DFT results

Compound & Symmetry & Method & Remark & Result & measured \\
\hline
RbAuNpSe$_3$ & No. 63 & HSE & - & calculated least direct gap 1.57 eV & - \\
ordered Hg$_{0.5}$Cd$_{0.5}$Te & No. 8 & GW (G0W0@r2SCAN) & - & calculated least direct gap 0.68 eV; quasiparticle weight at valence top 0.72; quasiparticle weight at conduction bottom 0.75; calculated band gap with spin-orbit coupling 0.43 eV; calculated least direct gap with spin-orbit coupling 0.43 eV & - \\
CrS$_2$ & No. 160 & HSE & - & calculated least direct gap 1.13 eV & - \\
Tl$_3$GdI$_6$ & No. 5 & HSE & - & calculated least direct gap 3.49 eV; calculated band gap with spin-orbit coupling 2.98 eV & - \\
Cs$_3$GeCl$_7$ & No. 127 & HSE & - & calculated least direct gap 3.50 eV; calculated band gap with spin-orbit coupling 3.47 eV & - \\
GdErCl$_6$ & No. 5 & r2SCAN+rVV10 & 4f levels left out & calculated least direct gap 4.24 eV & - \\
NaBa$_4$F$_{10}$ & No. 12 & HSE & - & calculated least direct gap 3.58 eV & - \\
B2 BaS & - & HSE & - & calculated least direct gap 2.51 eV; calculated band gap with spin-orbit coupling 2.42 eV & BaS (NaCl type, Fm-3m): smallest direct gap 3.94 eV (single crystal, 2 K, direct gap at X point), band gap 3.81 eV (single crystal, 2 K, indirect, X conduction band to Γ valence band) \\
GdHIBr & No. 186 & HSE & - & calculated least direct gap 4.21 eV; calculated band gap with spin-orbit coupling 3.74 eV & - \\
CuIn$_5$S$_8$ & No. 111 & HSE & - & calculated least direct gap 1.54 eV; calculated band gap with spin-orbit coupling 1.51 eV & CuIn5S8 (alloy, Fd-3m): smallest direct gap 1.62 eV (300 K, photoresponse edge of a surface barrier), band gap 1.35 eV (0 K, intrinsic resistivity and Hall effect) \\
K$_2$NpW$_3$O$_{12}$ & No. 166 & HSE & - & calculated least direct gap 2.46 eV & - \\
FeAlCrO4 & C2/c & HSE & - & calculated least direct gap 2.93 eV & - \\
LiHBrCl & No. 8 & HSE & - & calculated least direct gap 6.26 eV; calculated band gap with spin-orbit coupling 6.12 eV; calculated least direct gap with spin-orbit coupling 6.12 eV & - \\
Cs$_3$KMo$_2$S$_8$ & No. 164 & r2SCAN+rVV10 & - & calculated least direct gap 2.02 eV & - \\
RbPbIF$_2$ & No. 63 & HSE & - & calculated least direct gap 4.33 eV; calculated band gap with spin-orbit coupling 3.66 eV; calculated least direct gap with spin-orbit coupling 3.66 eV & - \\
BaLuGe$_4$N$_7$ & No. 186 & r²SCAN & - & calculated least direct gap 2.11 eV & - \\